Calculated properties

compound  symmetry  system  functional  remark  theoretical electronic band gap [eV]  experiment
K2ReH9  P-62m, No. 189  r²SCAN-relaxed geometry  an optimally tuned hybrid with spin-orbit coupling  -  8.00  -
Sn2P2Se6  P21/c  -  HSE06+D3  -  1.50  band gap = 1.73 eV (single crystal)
Pb3(B3O7)(NO3)  Pnma, No. 62  r²SCAN-relaxed geometry  CAM-B3LYP  -  7.46  -
Ba2YGaTe5  Cmc21, No. 36  at the r2SCAN+rVV10 geometry  DD-RSH-CAM  without spin–orbit coupling, which may invert its bands  1.35  band gap = 1.08 eV (powder, diffuse reflectance)
rock-salt CrN  Fm-3m  on the r2SCAN structure  HSE06  -  1.47  -
LaRhO3  Pnma  on the r2SCAN structure  G₀W₀@r2SCAN  -  1.61  band gap = 1.35 eV
marcasite-type RuAs2  -  r²SCAN-relaxed geometry  evGW0  -  0.88  optical gap = 0.8 eV (300 K, direct, approximate)
NaSb  P21/c, No. 14  at the r2SCAN+rVV10 geometry  LC-ωPBE  -  4.96  band gap = 0.82 eV
Ba2B6O9(OH)4  P21, No. 4  r²SCAN-relaxed geometry  evGW0  -  9.04  -
α-MoO3  Pnma, No. 62  at the r2SCAN+rVV10 geometry  an optimally tuned hybrid with spin-orbit coupling  -  3.59  optical gap = 3.05 eV (approximate)
bismoclite (BiOCl)  -  at the r2SCAN+rVV10 geometry  G₀W₀@r2SCAN  -  4.05  band gap = 3.22 eV
CaMgSi  Pnma  -  HSEsol  -  0.23  band gap = 0.26 eV (photoemission)